{"compound": "manganese bismuth telluride (MnBi₂Te₄)", "system": "ultrathin sheet, under an in-plane biaxial strain of +1.6%", "method": "PBEsol", "mean distance to the closest neighbouring atom [angstrom]": 2.967, "thickness between the outermost atoms [angstrom]": 10.58, "d_min(Te–first shell) [angstrom]": 2.893, "maximum distance from Te to its first-shell neighbors [angstrom]": 3.023}
{"compound": "Ni₃PO₄F₃", "space_group": "R3", "method": "PBE+U", "unit-cell edge length a [angstrom]": 11.56, "c [angstrom]": 4.230}
{"compound": "cubic barium titanium oxide", "space_group": "Pm3̄m", "experiment": "volume 12.86 Å³/atom (diffraction)", "method": "SevenNet-l3i5+D3(BJ) (machine-learned potential)", "average volume per atom [Å³ per atom]": 12.9}
{"compound": "Al₄GaBN₆", "space_group": "Cm", "system": "3 GPa", "method": "PBE+D3", "calculated lowest direct bandgap [eV]": 3.546}
{"compound": "Ga₃Al₄Sb₅As₂", "space_group": "R3m", "method": "PET-OMat-S (machine-learned potential)", "stiffness matrix element C44 [GPa]": 26.06, "Poisson's ratio (Voigt–Reuss–Hill average)": 0.254, "Vickers hardness HV from an empirical formula [GPa]": 4.414, "longitudinal acoustic velocity (polycrystalline average) [km s⁻¹]": 4.445, "polycrystalline transverse sound velocity [km s⁻¹]": 2.552, "Debye temperature from elastic wave velocities [K]": 276.5}
{"compound": "Ag5FeSi2O8", "space_group": "C2", "method": "PBE+U", "average volume per atom [Å³ per atom]": 14.3}
{"compound": "filled skutterudite Os₄EuSb₁₂", "method": "PBE+U", "average volume per atom [Å³ per atom]": 24.7}
{"compound": "B2 AgLi", "system": "uniaxial strain ε = -1% along [110]", "method": "vdW-DF-C09", "wavenumber of the lowest-lying optical phonon at the Brillouin zone centre (negative if imaginary) [cm-1]": 337.4}
{"compound": "AlInO3", "space_group": "R3c", "system": "-1.6% biaxial strain in the (0001) plane", "method": "PBEsol", "CBM effective mass [m_e]": 0.30}
{"compound": "ScSbSe2Te", "system": "sheet", "method": "HSEsol", "calculated lowest direct bandgap [eV]": 1.742}
{"compound": "sodium lanthanum hafnium oxide (NaLaHf₂O₆)", "space_group": "Amm2", "system": "6 GPa", "method": "PBE", "average volume per atom [Å³ per atom]": 13.4}
{"compound": "CdMgGe₂O₄", "space_group": "P4mm", "method": "PBE", "remark": "doubtful: it includes the strain energy of another functional's geometry", "formation energy from the elements [eV atom⁻¹]": -1.23}
{"compound": "strontium titanium niobium oxide (Sr₂TiNbO₆)", "space_group": "P4/mmm", "system": "(001)-plane biaxial strain: -3%", "method": "PBE", "average volume per atom [Å³ per atom]": 12.3}
{"compound": "cobalt platinum silicide (Co₃PtSi₈)", "space_group": "Cmmm", "method": "SevenNet-l3i5 (machine-learned potential)", "K0 [GPa]": 163}
{"compound": "rock salt silver(I) bromide", "space_group": "Fm3̄m", "experiment": "shear modulus 9 GPa (rocksalt), Young's modulus 25.3 GPa, C11 56.1 GPa (NaCl type, single crystal, 300 K), C12 32.8 GPa (rock salt, single crystal), C44 7.2 GPa (single crystal, 293 K, ultrasonic)", "method": "PBEsol", "polycrystalline shear modulus in the Voigt-Reuss-Hill approximation [GPa]": 10.45, "modulus of elasticity (Hill average) [GPa]": 29.40, "stiffness matrix element C11 [GPa]": 78.30, "stiffness matrix element C12 [GPa]": 39.50, "stiffness matrix element C44 [GPa]": 6.72}
{"compound": "Sn₂S₃Se", "system": "ultrathin sheet, +3% uniaxial strain along the shortest lattice vector", "method": "r²SCAN", "EA [eV]": 5.40}
{"compound": "Cs2PtC2", "space_group": "P-3m1", "system": "+3% uniaxial strain along [0001]", "method": "PBEsol", "CBM effective mass [m_e]": 0.38}
{"compound": "lead tin oxide (PbSnO₂)", "space_group": "P4mm", "system": "uniaxial strain ε = +1% along [001]", "method": "PBE+D3(BJ)", "average volume per atom [Å³ per atom]": 18.8}
{"compound": "intermetallic LiCaGa", "space_group": "P6̄m2", "system": "at the lattice parameters of LiCaSn", "method": "r²SCAN", "mean distance to the closest neighbouring atom [angstrom]": 2.961, "avg. NN distance at the Ga site (3 neighbors) [angstrom]": 2.815}
{"compound": "HfWGe2Si2", "space_group": "C2", "method": "RPBE", "DOS near EF (about ±0.2 eV) [states/eV per atom]": 0.221}
{"compound": "Re2S2SeTe", "system": "sheet", "method": "PBE", "calculated band-gap energy [eV]": 0.00}
{"compound": "BiCuSeO", "space_group": "P4/nmm", "system": "+1.6% uniaxial strain along [100]", "method": "PBE", "remark": "doubtful", "mean lateral strain ε_lat [%]": -0.550}
{"compound": "antimony(III) sulfide", "system": "ultrathin sheet, under an in-plane biaxial strain of +0.8%", "method": "HSE06@PBE", "EA [eV]": 4.26}
{"compound": "As₄P₃Cl₃", "space_group": "Pc", "system": "(001)-plane biaxial strain: +2.25%", "method": "PBE+D3", "CBM effective mass [m_e]": 0.52}